Calculated properties

2H-SnS<sub>2</sub> [P-3m1], r2SCAN+rVV10 optimized structure
functional: r2SCAN with spin-orbit coupling, by independent particles and with the shift to HSE06's gap, where absorption reaches 1 per μm
remark: by direct transitions alone, 0.43 eV above the indirect gap
theoretical E<sub>g</sub>^opt: 2.75 eV
lab value: band gap 2.1 eV (n-type)

Gd(NO<sub>3</sub>)(OH)<sub>2</sub> [P2<sub>1</sub>]
functional: r2SCAN0
spin moment at the Gd site: 6.92 Bohr magnetons

zinc-blende CdTe [F-43m], on the r2SCAN+rVV10 structure
functional: r2SCAN+rVV10 with independent particles and HSE06's gap
ion-clamped dielectric constant: 7.17
lab value: electronic permittivity 7.2 (zincblende, 300 K)

In<sub>4</sub>Se<sub>3</sub> [Pnnm]
functional: r²SCAN
unit cell dimension a: 12.475 Å
b-axis length: 15.627 Å
lattice parameter c: 4.109 Å
lab value: a = 15.287, b = 12.306, c = 4.08 Å (powder X-ray diffraction, on the paper's own axes)

delta-MoN [P6<sub>3</sub>mc]
functional: PBE0
theoretical bandgap energy: 0.00 eV
lab value: band gap 0 eV (hexagonal, ordered, a metal, no gap)

CaPtO3 [Cmcm]
functional: r2SCAN+D3
ΔH<sub>f</sub>: -1.83 eV per atom

CrOCl [Pmmn]
functional: optB86b-vdW
polycrystalline shear modulus G: 30.3 GPa
polycrystalline Young's modulus E: 73.9 GPa
isotropic Poisson ratio ν: 0.219
elastic stiffness constant C<sub>11</sub>: 146 GPa
elastic stiffness constant C<sub>12</sub>: 27.2 GPa
elastic stiffness constant C<sub>13</sub>: 14.9 GPa

LiSrBO<sub>3</sub> [P2<sub>1</sub>/c]
functional: GGA-PBEsol
mean atomic volume: 11.6 A^3/atom
lab value: volume 11.64 Å³/atom (diffraction)

L12 ScAl3 [Pm-3m]
functional: r2SCANh
mean atomic volume: 17.0 A^3/atom

NdGaO<sub>3</sub> [Pnma]
functional: BLYP
maximum phonon frequency at Γ with the non-analytical term correction: 595 cm^-1

rhombohedral Bi<sub>2</sub>Se<sub>3</sub> [R-3m]
functional: PBE+D3, Reuss's bound, as under hydrostatic pressure
bulk elastic modulus: 35 GPa
lab value: bulk modulus 32.9 GPa (powder, equation-of-state fit)

AgAsSe<sub>2</sub> [R-3m]
functional: vdW-DF-cx
unit cell dimension a: 3.882 Å
lattice parameter c: 19.203 Å
lab value: a = 3.915, c = 20.376 Å (diffraction)

orthorhombic CsPbBr<sub>3</sub>
functional: LAK
remark: it relaxed far from the starting structure
unit cell dimension a: 8.625 Å
b-axis length: 11.884 Å
lattice parameter c: 8.050 Å
lab value: a = 5.874 Å (perovskite, on the paper's own axes)

YAP (YAlO<sub>3</sub>)
functional: vdW-DF2
mean atomic volume: 10.9 A^3/atom
lab value: YAlO3 (P63/mmc): volume 12.34 Å³/atom (diffraction)

tetragonal BaTiO<sub>3</sub> [P4mm]
functional: HSE06+D3
unit cell dimension a: 3.930 Å
lattice parameter c: 4.012 Å
lab value: a = 3.992, c = 4.036 Å (tetragonal perovskite, 298 K)

Ba3Bi2TeO9 [P-3c1]
functional: LDA
ΔH<sub>f</sub>: -2.23 eV per atom

Ta<sub>5</sub>Ge<sub>3</sub> [I4/mcm], structure from r2SCAN relaxation
functional: RPA
cohesive energy: 6.92 eV per atom

SrSn<sub>2</sub>Se<sub>4</sub> [Fdd2]
functional: HSE06+D3
remark: it relaxed far from the starting structure
unit cell dimension a: 20.642 Å
b-axis length: 20.626 Å
lattice parameter c: 14.766 Å
lab value: a = 21.892, b = 21.893, c = 13.547 Å (293 K, diffraction, on the paper's own axes)

cubic BaZrO3 [Pm-3m], on the r2SCAN structure
functional: DD-RSH-CAM with spin-orbit coupling
theoretical bandgap energy: 5.79 eV
lab value: band gap 5.1 eV (powder, UV-vis diffuse reflectance)

hexagonal CuS
functional: revTPSS
ΔH<sub>f</sub>: -0.05 eV per atom
lab value: formation enthalpy -53 kJ/mol (hexagonal)

C15 ScAl<sub>2</sub>
functional: MS2
unit cell dimension a: 7.552 Å
lab value: a = 7.58 Å (powder XRD)

half-Heusler MnNiSb [F-43m]
functional: r²SCAN
spin moment at the Mn site: 3.89 Bohr magnetons
lab value: ordered moment 3.79 μB (for Mn, at 15 K, by polarised neutron scattering)

Ni<sub>3</sub>TeO<sub>6</sub> [R3]
functional: revTPSS
spin moment at the Ni site: 1.56 Bohr magnetons
lab value: ordered moment 2.03 μB (for Ni, neutron powder diffraction)

GdRu2 [P63/mmc]
functional: BEEF-vdW
unit cell dimension a: 5.300 Å
lattice parameter c: 9.055 Å
lab value: a = 5.276, c = 8.904 Å (MgZn2 type (C14))